Compound & Space group & System & experiment & Theory & Remark & Result \\
\hline
hafnium silver germanide (HfAgGe$_2$) & P4/nmm & (101)-oriented surface, 3.6 Å thick layer & - & HSE06 & - & workfunction 4.48 eV \\
L12 Cu$_3$Pd & Pm$\bar{3}$m & substitutional Ru on the Pd site ($\mathrm{Ru_{Pd}}$), 1 of 8 replaced & - & r²SCAN & - & density of states within about 0.4 eV of the Fermi energy 0.480 states/eV per atom \\
lithium barium ruthenium oxide (LiBa$_2$RuO$_6$) & Fm$\bar{3}$m & - & - & r²SCAN & - & formation enthalpy -2.09 eV per atom \\
MgZr3 & Pmmn & neutral Mg-on-Zr antisite (site 2 of 2), 32-atom cell & - & r²SCAN & - & average displacement of first-nearest-neighbor atoms away from the defect site 0.010 Å; maximum change in position of a host atom 0.091 Å \\
Ca$_2$Au$_3$InGa$_4$ intermetallic & P$\bar{4}$m2 & - & - & PET-OMat-S (machine-learned potential) & - & elastic tensor component C$_{44}$ 19.15 GPa; polycrystalline Poisson's ratio ν (Hill average) 0.388 \\
V$_3$PdCu intermetallic & I4mm & - & - & PBEsol+DMFT & - & largest persistent d-electron local moment in the paramagnet 0.326 Bohr magnetons; largest unscreened (instantaneous) d-shell local moment 1.960 Bohr magnetons; quasiparticle mass enhancement 1.278 \\
ZrSHCl & R3m & sheet, 2 layers & - & PET-OMat-S+D3(BJ) (machine-learned potential) & - & cleavage energy 0.39 J/m² \\
Sr$_5$Mg$_4$Zn intermetallic & P4/mmm & (101)-oriented surface, 15.9 Å thick layer & - & PBEsol & - & surface energy σ 0.62 J/m² \\
LaAuOS & Cmme & neutral O vacancy, 32-atom cell, from the pure elements & - & MS0 & doubtful: it includes the strain energy of another functional's geometry & ΔE$_f$ 6.61 eV \\
ScAgGe & P-62m & (10-10) surface, 19.7 Å film & - & LDA & - & workfunction 4.00 eV \\
TaNb$_6$In intermetallic & Pm$\bar{3}$ & neutral Ta vacancy ($\mathrm{V_{Ta}}$), 32 atoms/cell & - & HSE06 & - & density of states within about 0.4 eV of the Fermi energy 0.860 states/eV per atom \\
strontium gold arsenide (Sr$_8$AuAs$_5$) & I$\bar{4}$ & neutral As vacancy ($\mathrm{V_{As}}$) (site 2 of 2), 28 atoms/cell & - & r²SCAN & - & net μ$_{spin}$ per cell 1 Bohr magnetons; maximum site-projected spin moment 0.106 Bohr magnetons \\
hafnium rhodium arsenide (HfRhAs) & Pnma & - & - & PBEsol & - & bulk elastic modulus 202 GPa \\
Na$_2$CN$_2$ (sodium cyanamide) & C2/m & (010)-oriented surface, 9.9 Å thick layer & - & HSE06 & - & surface energy σ 0.29 J/m² \\
zirconium titanium nitride (Zr$_3$TiN$_4$) & I4/mmm & substitutional C on the N site ($\mathrm{C_{N}}$) (next to 1 Ti and 5 Zr), 1 of 16 replaced & - & BEEF-vdW & - & energy of substitution 1.27 eV \\
Pt3TeSSe4 & P3m1 & neutral Te-on-Se antisite (site 4 of 4), 36-atom cell & - & r²SCAN+D3(BJ) & - & average displacement of first-nearest-neighbor atoms away from the defect site 0.041 Å; maximum change in position of a host atom 0.131 Å \\
Pd2Se3 & R-3c & (0001) surface, 8.2 Å film & - & LDA & - & workfunction 5.43 eV \\
NaFeP & P4/nmm & (101) surface, 9.8 Å film & - & r²SCAN & - & surface energy σ 0.99 J/m² \\
MoRh$_4$Pt$_4$ intermetallic & I4/mmm & - & - & PBEsol & - & bulk elastic modulus 297 GPa \\
hafnium zirconium titanium silicide (HfZrTi$_2$Si$_8$) & Pm & neutral Si vacancy ($\mathrm{V_{Si}}$) (site 6 of 8), 24 atoms per supercell, pure elements as reference & - & r²SCAN & - & ΔE$_f$ 0.98 eV \\
MgHf$_2$In$_3$ intermetallic & Cmmm & - & - & PBEsol & - & bulk elastic modulus 91 GPa \\
In$_2$PSb & Ima2 & - & - & PET-MAD-S 1.6 (machine-learned potential) & - & volume 30.1 Å³ per atom \\
PdZn$_5$ intermetallic & Amm2 & (110)-oriented surface, 7.0 Å thick layer & - & PBEsol & - & workfunction 4.59 eV \\
Hg$_4$S$_3$Se & P3m1 & - & - & LDA & - & calculated energy of the lowest unoccupied state relative to the highest occupied state 0.000 eV \\
Ba2BiNbO6 & I4/m & neutral O vacancy (4-fold site), 40-atom cell & Ba2BiNbO6 (double perovskite, R-3): band gap 2.8 eV (film, 300 K, UV-vis-NIR absorption) & TM & - & calculated maximum bandgap in the neighbourhood of the Fermi energy 1.159 eV; calculated energy of the lowest unoccupied state relative to the highest occupied state 1.159 eV \\
AlInPAs & I2$_1$2$_1$2$_1$ & neutral F interstitial defect ($\mathrm{F_{i}}$), 32 atoms per supercell, pure elements as reference & - & LDA & doubtful: it includes the strain energy of another functional's geometry & ΔE$_f$ -2.50 eV \\
BaPt4In6 & I-42m & - & - & PBEsol & - & density of states within about 0.4 eV of the Fermi energy 0.360 states/eV per atom; Hill-averaged shear modulus G$_H$ 50.63 GPa; aggregate Young's modulus Y (VRH) 130.2 GPa; elastic tensor component C$_{11}$ 177.0 GPa; elastic tensor component C$_{12}$ 53.86 GPa; elastic tensor component C$_{13}$ 66.91 GPa \\
SnSO & P213 & - & - & LDA & doubtful: the gap is so narrow that the bands may be crossed or inverted & calculated energy gap 0.10 eV \\
zirconium tin sulfide (ZrSnS$_4$) & Imma & - & - & PET-MAD-S 1.6+D3(BJ) (machine-learned potential) & - & volume 23.4 Å³ per atom \\
scandium chromium carbide (Sc$_2$CrC$_2$) & C2/m & - & - & PBEsol & - & Debye temperature Θ$_D$ from the average sound velocity 621.8 K \\
Pb4Sn3Se2Te5 & Cm & neutral Sn vacancy (site 3 of 3), 42-atom cell, from the pure elements & - & PBEsol & doubtful & ΔE$_f$ 1.21 eV \\
pyrite palladium diselenide & - & - & - & PBEsol & - & formation enthalpy -0.30 eV per atom \\